Formula & Space group & System & observed & Functional & Remark & Result \\
\hline
GaAlB$_2$N$_4$ & No. 160 & (0001) biaxial strain, ε$_∥$ = +2%, ε$_⊥$ = 0 & - & r2SCAN50 & - & calculated E$_g$^dir 8.023 eV \\
Cs3KPt2H4 & P-4m2 & - & - & DFT (LDA) & - & calculated E$_g$^dir 1.611 eV \\
PtNiO$_4$ & No. 10 & - & - & vdW-DF-cx & - & calculated E$_g$^dir 0.453 eV \\
LiNbPtCd & No. 216 & lattice parameters set to LiNbPtZn values & - & LC-ωPBE & - & calculated E$_g$^dir 5.595 eV \\
In3GaTeS3 & Pm & +1% biaxial strain in the (001) plane & - & DFT-HSE06 & - & calculated E$_g$^dir 2.094 eV \\
Mg2CdZnS4 & P-42m & - & - & DSH & - & calculated E$_g$^dir 4.197 eV \\
rock-salt CdS & Fm-3m & +1% biaxial strain in the (110) plane & unstrained CdS (hexagonal, P63mc): band gap 2.42 eV & DFT-HSE06 & - & calculated E$_g$^dir 2.627 eV; E$_{strained}$ − E$_{unstrained}$ 1.730 meV per atom; half-trace of the in-plane stress tensor (compression negative) 1.356 GPa \\
InAl$_3$P$_3$Sb & No. 156 & - & - & DFT-HSE06 & - & calculated E$_g$^dir 1.049 eV \\
NbFe$_2$In & No. 225 & - & - & revTPSS & doubtful: the gap is so narrow that the bands may be crossed or inverted & calculated E$_g$^dir 0.104 eV \\
stannite Cu$_2$HgSnSe$_4$ & - & uniaxial strain ∥ [110]: +1% & unstrained Cu2HgSnSe4 (tetragonal, I-42m): band gap 0.17 eV & DFT-HSE06 & - & calculated E$_g$^dir 0.293 eV \\
SnSi$_7$ & No. 115 & lattice parameters set to GeSi$_7$ values & - & DFT (LDA) & doubtful: the gap is so narrow that the bands may be crossed or inverted & calculated E$_g$^dir 0.162 eV \\
MgTe & No. 160 & - & MgTe (F-43m): band gap 3.6 eV & MS2 & - & calculated E$_g$^dir 3.132 eV \\